Computed values

In₂Na₂S₆Si (space group Cc, monoclinic)
functional: RPBE
lattice parameter a: 12.352 angstrom
cell parameter along the b axis: 8.176 angstrom
lattice parameter c: 12.676 angstrom
unit-cell angle β: 107.62 deg

FK (space group Fm3̄m, cubic)
functional: vdW-DF-cx
lattice parameter a: 5.352 angstrom
expt.: a = 5.33 Å (sodium chloride structure, 298 K)

wurtz-kesterite Li₂Se₄SnZn
functional: r2SCANh
lattice parameter a: 6.724 angstrom
cell parameter along the b axis: 7.055 angstrom
lattice parameter c: 10.724 angstrom
unit-cell angle β: 128.80 deg
expt.: a = 6.685, b = 7.03 Å (single crystal, 296 K, single-crystal X-ray diffraction, on the paper's own axes)

K₂PdSe₁₀ (space group Pbam, orthorhombic)
functional: r2SCANh
calculated Eg^dir: 1.71 eV